DFT results

hexagonal WC (space group P-6m2); r2SCAN meta-GGA; current spin polarization P (majority minus minority): 0.00 %; lowest Drude plasma frequency in any crystal direction: 3.15 eV; ωp (maximum over directions): 3.16 eV; ρλ: 28.1 10⁻¹⁶ Ω m²; minimum ρλ over the transport axes: 26.7 10⁻¹⁶ Ω m²; resistivity × electron MFP, worst axis: 31.2 10⁻¹⁶ Ω m²
grossite Al4CaO7, wavelength: 193, thickness: 2000, diameter: 80, bias: 5, gap: HSE06, bands: semilocal, hole mobility: 1.5; a photodiode's simulation (drift-diffusion from r2SCAN and HSE06, with an input set by hand) (remark: with an input set by hand); photodiode 3 dB bandwidth: 1.63 GHz; photodiode quantum efficiency (QE) at 193 nm: 95 %; bandwidth × quantum efficiency: 1.55 GHz; J_sat: 185.3 A/cm²
CdAu3 (space group Pm-3m, #221); r2SCAN meta-GGA; volume: 18.0 A^3/atom [measured: CdAu3 (P4/mmm): volume = 17.46 Å³/atom (diffraction)]
W2ScCsO8 (space group P-3m1, #164); AMSET (on r2SCAN's bands); electron mobility (μe) in the PD: 8.6 cm² V⁻¹ s⁻¹; hole mobility in the photodiode: 1.7 cm² V⁻¹ s⁻¹
Sn2Zr6O (space group P4/mnc, #128); DFT (PBEsol); shear elastic modulus: 25 GPa; E: 71 GPa
ThCe2CaN4 (space group I4/mmm, #139); r2SCAN meta-GGA; compression modulus: 122 GPa
InGeO3 (space group P-31m); full matrix elements in PBEsol, on HSE06's bands; electron mobility μe (full matrix elements): 250 cm² V⁻¹ s⁻¹
foordite (Nb2SnO6); DD-r2SCANH with spin-orbit coupling; energy by which the lowest direct gap exceeds the band gap with the DD-r2SCANH functional: 0.13 eV
Al5Cu2Hf (space group I4/mmm, #139); Meep, on r2SCAN; dense-line contrast of the mask: 91.6 %; mask-induced best-focus difference between two pitches: 14.4 nm
Sr2P6O17 (space group P2_1, #4); r2SCAN meta-GGA; ρ_calc: 3.16 g/cm³; E_hull (compound itself excluded from the hull): -10 meV atom⁻¹; atomisation energy per atom: 5.46 eV atom⁻¹
LuPrO3 perovskite; a fit to the RPA's screening (on r2SCAN's bands); inverse screening radius: 1.41 Å⁻¹
ordered Mg0.25Zn0.75Se(331) slab (space group P-43m, #215); r2SCAN meta-GGA; E_surf: 0.59 J/m²
SnTe2 (space group P-3m1, #164); HSE06+D3; volume: 28.9 A^3/atom
CaTaO2N (space group Pmc21); HSE06 hybrid DFT; BTE-calculated a-axis lattice thermal conductivity κL at T = 300 K at the HSE06 level: 4.06 W/(m·K); lattice contribution to the thermal conductivity along b at 300 K (Boltzmann transport, HSE06 hybrid functional): 3.19 W/(m·K); κL along c at 300 K (HSE06, phonon BTE): 3.95 W/(m·K); Λ50 at 300 K (phonon BTE, HSE06): 17.9 nm; HSE06-BTE average κ_lat at 300 K with no isotope scattering: 3.75 W/(m·K); HSE06-BTE ratio of four-phonon to total scattering for heat-conducting modes at T = 300 K: 9.0 %
InCdSbTe (space group R3m, #160); Boltzmann equation in r2SCAN; fraction of the phonon thermal conductivity carried by interband tunneling at 300 K (r2SCAN BTE): 0.86 %; κL,max/κL,min at 300 K (r2SCAN, BTE): 1.05; worst-direction phonon thermal conductivity kph at 300 K (Boltzmann transport, r2SCAN): 5.77 W/(m·K); r2SCAN Boltzmann-equation mean phonon linewidth relative to frequency at 300 K: 1.58 %; avg. lattice thermal conductivity (LTC) at 300 K with the r2SCAN meta-GGA: 6 W/(m·K)
haydeeite (Cu3MgO6H6Cl2); Boltzmann equation in the hybrid HSE06+D3; proportion of lattice thermal conductivity due to interband phonon tunnelling at 300 K (Boltzmann transport, HSE06): 7.77 %; mean ratio of phonon linewidth to phonon frequency at 300 K from the Boltzmann equation with HSE06 force constants: 3.22 %